First-principles data

compound  space group  case  functional  remark  calculated electronic band gap [eV]  lab value
rhombohedral TiAl4  R-3m, no. 166  lattice fixed to that of CoAl4  GGA-PBEsol  -  0.00  -
ferroelectric sodium nitrite  -  +1.6% uniaxial deformation along [001]  WC  -  2.42  unstrained NaNO2 (Imm2): optical gap 3.14 eV (293.15 K, optical absorption edge)
orthorhombic InBiGaAlSb4  Aem2, no. 39  under biaxial strain of -3% in the (100) plane  DFT-LDA  -  0.00  -
monoclinic ZrS2 (zirconium disulphide)  P21/c, no. 14  -  GFN1-xTB (tight binding)  -  0.76  ZrS2 (P-3m1): band gap 1.78 eV (single crystal, optical absorption)
orthorhombic TeGeO4  Cmmm, no. 65  lattice fixed to that of TeSiO4  GGA-PBE  -  0.16  -
cubic SrPbCrNbO6  F-43m, no. 216  -  PBE+U  -  2.27  -
Mg3GeO4  Cmmm  -  HSE06@PBE  -  2.78  -
GeI2 (germanium(II) iodide)  -  2D sheet, lattice fixed to that of SnI2  revPBE  -  1.85  -
Sc3AlN4  R-3m  -  DFT-LDA  doubtful: the gap is so narrow that the bands may be crossed or inverted  0.08  -
SnO  -  sheet, +0.75% uniaxial strain in its plane, at right angles to a shortest lattice vector  DFT-LDA  -  2.84  -
BiSb  R3m  -  r²SCAN+rVV10  doubtful: the gap is so narrow that the bands may be crossed or inverted  0.07  -
ilmenite cadmium metastannate  R-3, no. 148  (0001)-plane biaxial strain: -1.5%, cell clamped out of plane  HSE06@PBE  -  2.90  unstrained CdSnO3 (ilmenite, R-3): band gap 3.07 eV